| Crystal | Symmetry | System | Method | Remark | Magnetization M [μB per atom] | expt. |
|---|---|---|---|---|---|---|
| rutile-type vanadium difluoride | - | -0.5% (001) biaxial strain | WC+U | - | 1.00 | - |
| Fe<sub>3</sub>SeTe<sub>2</sub> | P4mm, no. 99 | - | PBE+D3(BJ) | - | 0.97 | - |
| Ni<sub>3</sub>Fe<sub>2</sub>GeO<sub>8</sub> | P6<sub>3</sub>mc, no. 186 | - | r²SCAN | - | 0.29 | - |
| RuFe | Cmmm, no. 65 | - | vdW-DF2 | - | 1.69 | - |
| silver iron oxide (AgFeO<sub>2</sub>) | Cmcm, no. 63 | under uniaxial strain of +1% in the [100] direction | PBE | - | 0.00 | - |
| Sr<sub>2</sub>GaMnO<sub>5</sub>F | Pmmm, no. 47 | +1.5% [100]/[001] shear strain | PBE | not the ground state | 0.30 | - |
| Ca<sub>2</sub>OsGaO<sub>6</sub> | Fm-3m, no. 225 | - | PBEsol | not the ground state | 0.25 | - |
| GdRu<sub>2</sub>Pb<sub>2</sub> | I4/mmm, no. 139 | - | LDA | - | 1.39 | - |
| MnS | Cmc21 | -1% uniaxial strain along [001] | vdW-DF-cx | - | 0.00 | - |
| ordered Zr<sub>0.5</sub>Ti<sub>0.5</sub>Cu | P4mm, no. 99 | -0.5% (001) biaxial strain | PBEsol | doubtful | 0.20 | - |
| CsVSe<sub>2</sub>O<sub>6</sub> | Cc, no. 9 | - | PBE+U | - | 0.20 | - |
| NaCrSe<sub>2</sub> | R-3m, no. 166 | +1.5% [0001]/[1-100] shear strain | PW91 | - | 0.75 | unstrained NaCrSe2 (R-3m): saturation moment per atom 0.75 μB (single crystal, in a saturating field, 2 K, SQUID magnetometry) |
| FePtNi<sub>6</sub> | Cmcm, no. 63 | - | r²SCAN | - | 0.99 | - |
| EuPd<sub>4</sub>B<sub>4</sub> | P4<sub>2</sub>/n, no. 86 | - | PBE+U | - | 0.79 | - |
| Sr<sub>2</sub>CeWS<sub>6</sub> | P4/mmm, no. 123 | 8 GPa | PBEsol | doubtful | 0.00 | - |
| ErS<sub>2</sub> | P4/nmm, no. 129 | - | LDA+U | - | 0.97 | - |
| Sr<sub>2</sub>CaFeO<sub>4</sub> | Pmmm, no. 47 | - | PBEsol | - | 0.42 | - |
| Ba<sub>5</sub>Ni<sub>2</sub>CrO<sub>10</sub> | I4/mmm, no. 139 | - | r²SCAN | - | 0.24 | - |
| Pt<sub>4</sub>FeAl<sub>3</sub> | P3m1, no. 156 | - | PBEsol | - | 0.31 | - |
| Co<sub>2</sub>Pt<sub>2</sub>PdNi | C2/m, no. 12 | 1.5 GPa | LDA | - | 0.89 | - |
| Mn<sub>3</sub>Co<sub>2</sub>Al<sub>3</sub> | P-6m2, no. 187 | - | PBEsol | - | 1.30 | - |
| Sr2Cu3O4Br2 | I4/mmm | +1% uniaxial strain along [001] | PBEsol | doubtful | 0.07 | - |
| MgMnS<sub>2</sub> | P-4m2, no. 115 | - | HSE06 | - | 0.00 | - |
| ferric orthophosphate (FePO<sub>4</sub>) | Cmcm, no. 63 | - | HSE06 | - | 0.83 | - |